DFT results

compound	space group	system	experiment	functional	remark	static dielectric constant
Ba2ZnO2Br2	C2/m, #12	-	-	r2SCAN	-	11
cesium sodium indium chloride	Fm-3m, #225	-	-	r2SCAN+D3(BJ)	-	7
AlGaP2O8	C2, #5	-	-	r2SCAN+D3(BJ)-ATM	-	4
lanthanum indium telluride (LaInTe2)	R3m, #160	uniaxial [11-20] strain of +2%	-	PBEsol	doubtful	27
MgS	R3m	-	MgS (rock salt, Fm-3m): static permittivity = 11	r2SCAN+D4	-	6
CsRbInGaO4	I-4, #82	at 9 GPa	-	PBEsol	-	9
barium lead fluoride (BaPb2F6)	Immm, #71	at 2.5 GPa	-	PBEsol	-	19
K2PtSeS	C2/c, #15	-	-	PBEsol	-	10
SrZnC2O6	R-3, #148	(10-10) biaxial strain, ε = +1.5%	-	PBEsol	-	12
NaLiCdO2	P3m1	-3% biaxial strain in the (11-20) plane	-	PBEsol	doubtful	11
CdZnSSe	P3m1, #156	-	-	r2SCAN	-	9
barium vanadium palladium oxide (BaV2PdO8)	P-3, #147	-	-	PBEsol	-	13
yttrium copper sulfide (YCuS2)	R-3m, #166	-	-	r2SCAN	-	10
potassium lithium niobium oxide (K2LiNbO4)	I-4, #82	-	-	PBEsol	-	9
sphalerite zinc selenide	-	-	static permittivity = 9.12 (300 K)	SOGGA	doubtful	10
rubidium lead zinc fluoride (Rb2PbZnF6)	Fm-3m, #225	at 7.5 GPa	-	r2SCAN	-	11
rubidium sodium osmium oxide (RbNaOsO4)	I-4, #82	-	-	PBEsol	-	5
AgInGeTe2S2	C2, #5	-	-	PBEsol	doubtful	13
BeCd2S3	P3m1	-	-	r2SCAN	-	10
rubidium potassium gold antimonide (RbKAuSb)	Ama2, #40	-	-	r2SCAN	-	12
sodium lithium actinium phosphide (NaLi2AcP2)	P-3m1, #164	-	-	PBEsol	doubtful	25
cadmium magnesium selenide (CdMg3Se4)	Pmm2, #25	-	-	SG4	-	8
silver lanthanum molybdate	I-4, #82	(001) biaxial strain, ε = +1.5%	-	r2SCAN	-	14
Sc2Se2Te	Immm, #71	-	-	PBEsol	doubtful	25